Calculations on hexagonal Hf<sub>3</sub>C<sub>2</sub> (P6<sub>3</sub>/mmc, #194) with DFT-PBEsol yield a volume of 14.9 Å³/atom. With PET-OMat-S (machine-learned potential), we obtain for tetragonal CuInSe<sub>2</sub> (copper indium diselenide) (P-4m2, #115) ([001] axis strained uniaxially by +1%) a volume of 25.4 Å³/atom. In experiments on unstrained CuInSe2 (I-42d), the volume is 24.29 Å³/atom (diffraction). With DFT-PBE, we obtain for monoclinic SnSiGe<sub>2</sub> (C2/m, #12) (ε<sub>biax</sub> = +2% in the (001) plane) a volume of 26.4 Å³/atom. With GFN1-xTB (tight binding), we obtain for monoclinic CoPtNi<sub>2</sub>Si<sub>4</sub> (Pm, #6) (ε<sub>biax</sub> = -1.2% in the (001) plane) (remark: doubtful: it relaxed to a cell whose proportions differ from the given one's by over 8%) a volume of 13.8 Å³/atom. Calculations on rhombohedral InBP<sub>2</sub> (R3m, #160) with DFT-PBE yield a volume of 18.5 Å³/atom. With CHGNet 0.3.0 (machine-learned potential), we obtain for cubic CaTi<sub>2</sub>GeO<sub>6</sub> (Fm-3m, #225) (under an applied pressure of 3 GPa) a volume of 11.4 Å³/atom. With PBE+D3, we obtain for rocksalt aluminum nitride ([111] axis strained uniaxially by -1%) a volume of 8.2 Å³/atom. Experiment gives unstrained AlN (P63mc) a volume of 10.43 Å³/atom (diffraction). Calculations on chalcopyrite magnesium silicon nitride (ε<sub>biax</sub> = +2.25% in the (001) plane) with DFT-PBE yield a volume of 10.9 Å³/atom. With Tersoff (force field), we obtain for 2H-silicon carbide (P6<sub>3</sub>mc, #186) (starting prototype: wurtzite) a volume of 9.8 Å³/atom. Experiment gives it a volume of 10.34 Å³/atom (diffraction). Calculations on tetragonal Mg<sub>2</sub>PbSn<sub>2</sub>S<sub>5</sub> (I4/mmm, #139) (ε<sub>biax</sub> = -1% in the (001) plane) with PET-OMat-S (machine-learned potential) yield a volume of 22.7 Å³/atom. With PET-MAD-S 1.6 (machine-learned potential), we obtain for Y3Au3Sb4 (I-43d) (-2.4% biaxial strain in the (001) plane) a volume of 23.7 Å³/atom. When unstrained Y3Au3Sb4 (I-43d) is measured, the volume is 23.66 Å³/atom (diffraction). With DFT-PBEsol, we obtain for monoclinic AuAg<sub>7</sub>InSb (Pm, #6) a volume of 18.7 Å³/atom.